First-principles data

Within DFT-r2SCAN, BeAl2C2 (R3m) is found to have a formation energy ΔE_cp relative to the most competing phases of 47 meV per atom.

Within DFT-r2SCAN, Cs2Au3 (Immm) is found to have a calculated band-gap energy of 0.00 eV.

trigonal Ca₂InS₃ (P-3m1) was studied in r2SCAN+rVV10, where its transparency bandwidth above the lowest plasmon energy equals 1.77 eV, its CIELAB chroma C*_ab equals 5, its color coordinate L* equals 57, its a* (+ red, − green) equals -2, its b* equals -5 and its smallest eigenvalue of the plasma frequency tensor equals 0.83 eV.

Within r2SCAN+U, Cu3In2GaO6 (P63/mcm) is found to have a compression modulus of 149 GPa.

Within DFT-HSE06, orthorhombic SrZrTe₃ (Pnma) is found to have a calculated band-gap energy of 0.00 eV.

hexagonal lutetium monotelluride (P6₃/mmc) was studied in r2SCAN+rVV10, from the Fermi surface, where its mean plasma energy ħω_p equals 3.66 eV.

Within DFT-PBEsol, cubic Ag₃Sn (Fm-3m) is found to have a ΔH_f of -0.01 eV/atom. Experimentally, Ag3Sn (Pmmn) has a formation enthalpy of -18.8 kJ/mol (extrapolated from measurements at 327 to 427 K, at 298 K, by electromotive force measurements).

Within DFT-r2SCAN, hexagonal HfMo₃O₈ (P6₃mc) is found to have a compression modulus of 171 GPa.

Within Boltzmann equation in PET-MAD, on a structure that the potential relaxed and DFT didn't, cubic ZrNiGe (F-43m) (temperature: 300) is found to have a relative weight of the Wigner coherence term in κ_lat at 300 K (BTE with an ML interatomic potential) of 0.72 %, a four-phonon scattering rate normalized to the total rate for heat-carrying phonons at 300 K (BTE with MLP force constants) of 3.1 %, a MLIP-BTE mean free path Λ_50 at 50% thermal conductivity accumulation at 300 K of 30.4 nm, a lattice thermal conductivity κ_a at 300 K (Boltzmann transport, ML potential) of 15.06 W m-1 K-1, a bb component of the lattice thermal conductivity tensor at 300 K (BTE with MLIP force constants) of 15.06 W m-1 K-1 and a κ_L,c(300 K) from MLIP + phonon BTE of 15.06 W m-1 K-1.

Within r2SCAN+rVV10, monoclinic DyInI₃Br (P2₁/c) is found to have a mean atomic volume of 40.6 A^3/atom.

trigonal RhPt₂ (P-3m1) was studied in optB86b-vdW, where its crystallographic density D_x equals 18.37 g/cc, its formation energy ΔE_cp relative to the most competing phases equals 17 meV per atom and its DOS at the Fermi level equals 2.00 per eV per atom.

Within r2SCAN+DMFT at 600 K with no U on the anions and a fixed double counting, DyFe4Te4 (Cmmm) (double counting: fixed, bands: r2scan, kelvin: 600, wavelength: 5000) (remark: 4f levels left out) is found to have a paramagnetic gap from the DMFT optics calculation of 0.0 eV, a DMFT reflectance at 5000 nm of 69 %, an α_DMFT(λ = 5000 nm) of 13.6 per μm, a DMFT optical conductivity integrated up to 0.5 eV, normalized to the band-structure value of 28 %, a DMFT solar absorptance of a flat surface of 62 % and a T_vis of a 10 nm metal film from DMFT of 45 %.

orthorhombic Sc₂Zr (100) (Cmcm) was studied in DFT-r2SCAN, where its γ_surf equals 1.20 J m⁻².

monoclinic MgNiPdO₄ (P2/m) was studied in r2SCAN+U with the gap of HSE06, with independent particles, where its imaginary refractive index k of the film at 248 nm equals 1.36 and its 248 nm refractive index (RI) of the film equals 2.95.

Within r2SCAN+rVV10, orthorhombic lithium tetrafluoroborate (011) (Cmcm) is found to have a γ_surf of 0.32 J m⁻².

rhombohedral Co₃NiSi₄ (R3) was studied in DFT-r2SCAN, where its spectral width of the hyperbolic region equals 0.01 eV, its CIELAB chroma C*_ab equals 4, its color coordinate L* equals 73, its a* (+ red, − green) equals -3, its b* equals 3 and its smallest eigenvalue of the plasma frequency tensor equals 2.51 eV.